compound & space group & system & functional & remark & result & measured \\
\hline
As3 Ga3 Y10 & P$\bar{6}$2m, hexagonal & neutral Ga antisite on the Y site (8-fold site), supercell of 32 atoms & PBEsol & - & density of states within about 0.4 eV of the Fermi level 0.757 states/eV per atom & - \\
Rh3Sn & I4/mmm & (100) surface, 4.0 Å film & r2SCAN+rVV10 & - & work function 4.8 eV & - \\
α-Ti & P63/mmc & (10-11) surface, 11.0 Å film & HISS & - & calculated band gap 0.0 eV & bulk Ti (P63/mmc): band gap = 0 eV (a metal, no gap) \\
Ag1 Ba2 Sb4 Zn3 & P$\bar{4}$m2, tetragonal & - & PET-OMat-S (machine-learned potential) & - & bulk modulus 46 GPa & - \\
Ca1 O6 V2 & C2/m, monoclinic & Te replacing vanadium, 25% Te substitution & RS-DDH & - & calculated widest gap near the Fermi level 2.581 eV; calculated gap between filled and empty levels 1.873 eV; net spin moment of the cell 1 μB; largest spin moment on one atom 0.213 μB & - \\
Se8 Sn1 V3 & P$\bar{3}$m1, trigonal & - & rev-vdW-DF2 & - & density of states within about 0.4 eV of the Fermi level 0.773 states/eV per atom; spin polarisation near the Fermi level 58.83 %; largest spin moment on one atom 1.146 μB & - \\
Al6 Co5 & C2/m, monoclinic & Sn replacing Al (12-fold site), substituted fraction x = 1/18 & r2SCAN & - & lattice constant a 6.887 Å; lattice constant b 12.07 Å; lattice constant c 4.012 Å; mean distance from the doped site to its 12 nearest neighbours 2.695 Å; change in volume per atom 1.606 % & - \\
Ag1 Al4 Co1 Ru2 & R$\bar{3}$m, rhombohedral & neutral Ru antisite on the Ag site, supercell of 32 atoms & HSEsol & - & density of states within about 0.4 eV of the Fermi level 0.168 states/eV per atom & - \\
C1 Ge1 Pb1 & P$\bar{3}$m1, trigonal & (11$\bar{2}$0) surface, 3.9-Å-thick slab & PBEsol & - & work function 4.5 eV & - \\
Au2 Sn2 Sr3 & C2/m, monoclinic & (0 0 1) surface, 15.1-Å-thick slab & optB88-vdW & doubtful: it includes the strain energy of another functional's geometry & surface energy 0.7 J/m2 & - \\
Ag1 Cl3 Mg1 & P2$_1$/m, monoclinic & (0 1 0) surface, 13.0-Å-thick slab & r2SCAN & doubtful: it includes the strain energy of another functional's geometry & surface energy 0.3 J/m2 & - \\
Mg1 O8 Sn7 & I4mm, tetragonal & Al replacing Sn (site 4 of 7), substituted fraction x = 1/14 & r2SCAN+D3(BJ) & doubtful & substitution energy -1.3 eV & - \\
BaSrZn2 & P4/mmm & neutral Ba vacancy, 32-atom cell, from the pure elements & PBEsol & - & defect formation energy 2.0 eV & - \\
rock-salt InSe & Fm-3m & - & optB88-vdW & - & density of states within about 0.4 eV of the Fermi level 0.463 states/eV per atom & - \\
Cr1 Mo1 Ta4 & P4/mmm, tetragonal & (1 1 0) surface, 8.9-Å-thick slab & HSE03 & doubtful: it includes the strain energy of another functional's geometry & surface energy 2.7 J/m2 & - \\
Hf5ZrC4N2 & P3m1 & S substituting for C (site 1 of 4), 1 in 16 & r2SCAN+SOC & doubtful: it includes the strain energy of another functional's geometry & substitution energy 1.2 eV & - \\
Br4 I2 Rb2 Te1 & I4/m, tetragonal & - & PBEsol & - & elastic Debye temperature 102.0 K & - \\
Ge2 Hf1 Ni1 & Pmn2$_1$, orthorhombic & - & LDA & doubtful: it includes the strain energy of another functional's geometry & energy of formation -0.4 eV/atom & - \\
D022 VAl$_3$ & - & Y replacing vanadium, substituted fraction x = 1/9 & HSE06 & - & density of states within about 0.4 eV of the Fermi level 0.200 states/eV per atom & - \\
Y4ScSe4 & I4/m & (110) surface, 18.5 Å film & vdW-DF-cx & - & work function 3.0 eV & - \\
Ba2 Li2 S5 Zr1 & C2/m, monoclinic & (0 1 0) surface, 6.0-Å-thick slab & HSE06 & - & calculated smallest direct gap 1.377 eV & - \\
Mg2CdY3Cu3 & Amm2 & - & LDA & doubtful: it includes the strain energy of another functional's geometry & energy of formation -0.2 eV/atom & - \\
C2 N2 Ti3 V1 & C2/m, monoclinic & - & HSE06 & doubtful: it includes the strain energy of another functional's geometry & energy of formation -1.3 eV/atom & - \\
B19 MoRh & - & (1 0 0) surface, 6.6-Å-thick slab & HSE03 & doubtful: it includes the strain energy of another functional's geometry & surface energy 2.7 J/m2 & - \\
Co2 Ni1 & I4/mmm, tetragonal & (1 0 0) surface, 4.9-Å-thick slab & PBEsol & - & calculated band gap 0.0 eV & - \\
cubic Laves phase TiCr$_2$ & - & vanadium replacing Ti, substituted fraction x = 1/8 & HISS & - & density of states within about 0.4 eV of the Fermi level 0.343 states/eV per atom & - \\
In2Ga2AlN5 & C2 & (100) surface, 11.1 Å film & PBEsol & - & ionization energy 4.3 eV & - \\
B1 Co1 & I4$_1$/amd, tetragonal & (1 1 0) surface, 6.2-Å-thick slab & SOGGA & - & calculated band gap 0.0 eV & bulk B1 Co1 (Pnma): band gap = 0 eV (a metal, no gap) \\
Co4 Fe4 Ni1 Pt1 & Amm2, orthorhombic & (0 1 0) surface, 5.4-Å-thick slab & BLYP & - & density of states within about 0.2 eV of the Fermi level 1.181 states/eV per atom; spin polarisation near the Fermi level -67.57 %; largest spin moment on one atom 2.950 μB & - \\
RhCo8 & I4/mmm & - & PBEsol & - & energy of formation 0.0 eV/atom & - \\
Al1 P1 & P4$_2$/mnm, tetragonal & (0 0 1) surface, 3.9-Å-thick slab & HISS & - & ionization energy 6.7 eV & - \\
In8N3As5 & I-4m2 & neutral N vacancy (site 1 of 2), 32-atom cell, from the pure elements & r2SCAN & - & defect formation energy 0.5 eV & - \\